First-principles data

Crystal	Space group	Case	Method	Result	experiment
Ni9Pt2Co	P-3m1, #164	-0.5% (0001) biaxial strain	GGA-PBEsol	lattice constant a 5.013 Å; lattice constant c 6.179 Å; density 12.07 g/cm³; mean distance to the nearest neighbour 2.478 Å; shortest distance from Co to its first shell of neighbours 2.467 Å; longest distance from Co to its first shell of neighbours 2.506 Å	-
Sn7Si2C3	P3m1, #156	external pressure of 6 GPa	r²SCAN	lattice constant a 3.231 Å; lattice constant c 25.91 Å; density 6.543 g/cm³; mean distance to the nearest neighbour 2.317 Å; shortest distance from Sn to its first shell of neighbours 2.076 Å; longest distance from Sn to its first shell of neighbours 3.550 Å	-
HgP2	R3m, #160	-	r²SCAN+rVV10	lattice constant a 3.263 Å; lattice constant c 22.24 Å; density 6.380 g/cm³; mean distance to the nearest neighbour 2.584 Å	-
Sn6Ge5Si	P3m1	-	r²SCAN	lattice constant a 4.301 Å; lattice constant c 21.44 Å; density 5.334 g/cm³; mean distance to the nearest neighbour 2.614 Å	-
C13H11Br2N2Sb	Cm, #8	-	r²SCAN	lattice constant a 8.006 Å; lattice constant b 16.56 Å; lattice constant c 5.757 Å; density 2.093 g/cm³; mean distance to the nearest neighbour 1.292 Å; β of the conventional cell 97.53 °	a = 7.781, b = 16.546, c = 5.573 Å (single crystal, 120 K, single-crystal X-ray diffraction, on the paper's own axes)
Ga8N3As4Sb	P3m1, #156	-	r²SCAN	lattice constant a 3.750 Å; lattice constant c 24.93 Å; density 5.585 g/cm³; mean distance to the nearest neighbour 2.190 Å	-
PtSn2VS8	P2/m, #10	-	rev-vdW-DF2	lattice constant a 6.226 Å; lattice constant b 3.559 Å; lattice constant c 11.10 Å; density 4.994 g/cm³; mean distance to the nearest neighbour 2.488 Å; β of the conventional cell 90.10 °	-
Nb3ScYC4	Cm, #8	-1.2% (001) biaxial strain	r²SCAN	lattice constant a 10.54 Å; lattice constant b 3.170 Å; lattice constant c 8.121 Å; density 6.368 g/cm³; mean distance to the nearest neighbour 2.189 Å; shortest distance from Sc to its first shell of neighbours 2.228 Å	-